With hybrid DFT (HSE06), we obtain for zinc-blende GaSb a calculated band gap of 0.82 eV. In experiments on it, the band gap is 0.67 eV (direct).
Calculations on GeSb₂S₄ (space group R3̄m) with DD-RSH-CAM yield a calculated band gap of 0.61 eV.
Calculations on delafossite GaCuO₂ (space group R3̄m) (pressure: 5 GPa) with r2SCANh yield a calculated band gap of 2.27 eV. Measurements on GaCuO2 (R-3m) at ambient pressure find a band gap of 2.55 eV (powder, optical absorption).
With r2SCANh, we obtain for CsRbCd2As2 (space group P-3m1) (on the lattice of CsKCd2As2) a calculated band gap of 0.70 eV.